DFT results

Within DFT (PBEsol), tetragonal Fr$_{5}$CuO$_{2}$Te in P4/mmm ((110) plane strained biaxially by -3%) is found to have a volume of 37.2 Å³ per atom. tetragonal Tl$_{2}$TaSI$_{5}$ in I4mm was studied in HSE06 hybrid DFT, where its volume equals 41.2 Å³ per atom. Within SevenNet-0 (machine-learned potential), zinc-blende cadmium selenide in F$\bar{4}$3m (-1.5% uniaxial strain parallel to [111]) is found to have a volume of 29.8 Å³ per atom. Experiment gives unstrained CdSe (P63mc) a volume of 28.05 Å³/atom (diffraction). tetragonal Li$_{2}$CdSnTe$_{4}$ in I$\bar{4}$ was studied in PET-MAD-S 1.6+D3(BJ) (machine-learned potential), where its volume equals 32.3 Å³ per atom. BaSrNF in R3m was studied in MS0, where its volume equals 20.8 Å³ per atom. orthorhombic magnesium orthogermanate (Mg$_{2}$GeO$_{4}$) in Imma was studied in GAM, where its volume equals 10.6 Å³ per atom. As measured, Mg2GeO4 (Fd-3m) has a volume of 10.01 Å³/atom (diffraction). Within r2SCAN meta-GGA, orthorhombic CuAgIn$_{4}$Sn$_{4}$ in Amm2 (remark: doubtful: it relaxed to a cell whose proportions differ from the given one's by over 8%) is found to have a volume of 24.2 Å³ per atom. Within MS-B86bl, Co3Si in P63/mmc is found to have a volume of 10.1 Å³ per atom. Within DFT (PBEsol), trigonal ordered CdSe$_{0.5}$S$_{0.5}$ in P3m1 (SL with (m, n) = (2, 2)) is found to have a volume of 26.4 Å³ per atom. tetragonal ordered Si$_{0.5}$Ge$_{0.5}$ in P$\bar{4}$m2 (+3% uniaxial strain parallel to [100]) was studied in DFT-LDA, where its volume equals 21.3 Å³ per atom. Within SCAN, Hf3TiRh2 in P4mm (-0.75% biaxial strain in the (001) plane) is found to have a volume of 17.2 Å³ per atom. Within vdW-DF3-opt2, Pt2Ge2TeS in P21 (at 10 GPa) is found to have a volume of 17.8 Å³ per atom. CaCu2SiS4 in I-42m was studied in MACE-MPA-0 (machine-learned potential), where its volume equals 20.0 Å³ per atom. Within DFT (PBEsol), rhombohedral ordered Mg$_{0.4}$Cd$_{0.6}$Se in R$\bar{3}$m is found to have a volume of 21.6 Å³ per atom. Y2ScAlO6 in R-3 was studied in r2SCAN+rVV10, where its volume equals 11.2 Å³ per atom. Within r2SCAN+D3(BJ), rhombohedral WSSe in R3m (under an applied pressure of 2 GPa) is found to have a volume of 18.4 Å³ per atom.